Calculated properties

formula	space group	case	method	remark	result	experimental value
ordered In0.5Ga0.5N	P3m1	-	PET-OMAD-S (machine-learned potential)	-	elastic constant C44 55.57 GPa; VRH Poisson's ratio 0.305; Vickers hardness HV from an empirical formula 10.12 GPa; vL (polycrystal) 6.032 km/s; transverse wave speed cT in a polycrystalline solid 3.195 km/s; Debye temperature (elastic) 447.2 K	-
ordered Sn0.5Ge0.5O2	Cmmm	-	PBE	-	V/N 11.1 Å³/atom	-
Cu2Al3	Immm	+1.6% uniaxial strain along [100]	PBEsol	-	near-Fermi-level density of states (DOS, window half-width ≈ 0.2 eV) 0.349 states/eV per atom; elastic strain energy 0.875 meV per atom; uniaxial stress σ (positive in tension) 0.983 GPa	-
Cd1 Mn1 O6 Ti2	R3	-	PBE+rVV10L+U	-	largest local spin magnetic moment μ_spin 4.587 μB	-
HfFe6Ge6-type LuMn6Sn6	-	no spin	PBE	-	energy referenced to the solution from a ferromagnetic initial guess 490.4 meV per Mn atom	-
face-centered cubic Ru	-	-	GFN1-xTB (tight binding)	-	bulk modulus K 215 GPa	Ru (P63/mmc): bulk modulus 314 GPa (single crystal, 295 K)
Cd1 Mg2 Se4 Zn1	Pm	-	PET-MAD-S 1.6 (machine-learned potential)	-	lowest zone-center optical phonon frequency (negative if imaginary) 46.05 cm-1	-
CuC2N2S2	P-1	+2% biaxial strain in the (010) plane	PBE+D3(BJ)	-	longest C bond length in the first coordination shell 1.182 Å; strain component in the direction normal to (010) -0.734 %	-
ordered Si0.5Ge0.5	R-3m	+3% uniaxial strain along [11-20], other dimensions held	GFN1-xTB (tight binding)	-	elastic strain energy 8.264 meV per atom; uniaxial stress σ (positive in tension) 3.670 GPa	-
BaCa2Ti3O9	Cmmm	+1.5% biaxial strain in the (100) plane, other dimensions held	PBEsol	-	elastic strain energy 6.469 meV per atom; average of the two in-plane principal stresses (tension taken as positive) 6.126 GPa	-
3R-WS2	-	+3.6% shear strain between [1-100] and [0001]	LDA	-	theoretical band-gap energy 0.87 eV	unstrained WS2 (3R, R3m): optical gap 2.07 eV
ordered Sn0.25Si0.75O2	P1	-	r2SCAN	-	density ρ 2.429 g cm⁻³; nearest-neighbor distance averaged over all atoms 1.642 Å; lattice parameter along the a axis 5.053 Å; b-axis length 7.211 Å; unit-cell edge length c 7.257 Å; ⟨d⟩ from the Sn site to its 4 NNs 1.936 Å	-
O2 Sn1 Zn1	I4mm	-	LDA	-	V/N 15.5 Å³/atom	-
NiCu2Al3	P-3m1	-	PBEsol	doubtful: it includes the strain energy of another functional's geometry	formation energy per atom -0.36 eV/atom	-
As2 Pt2 Sr1	P4/nmm	-1.5% uniaxial strain along [100]	PBEsol	doubtful: the k-mesh, or the interpolation on it, may be too coarse	near-Fermi-level density of states (DOS, window half-width ≈ 0.2 eV) 0.615 states/eV per atom	-
Ni1 O3 Sb1	P4mm	-	PW91	-	near-Fermi-level density of states (DOS, window half-width ≈ 0.2 eV) 0.397 states/eV per atom	-